Simulation summary

According to r²SCAN, KClO3 phase II (R3m, no. 160) has an average volume per atom of 16 A^3/atom. Experiment gives KClO3 (P21/m) a volume of 17.05 Å³/atom (diffraction). At the r²SCAN level, Ti2CoIrSb2 (Pm, no. 6) shows an average volume per atom of 18 A^3/atom.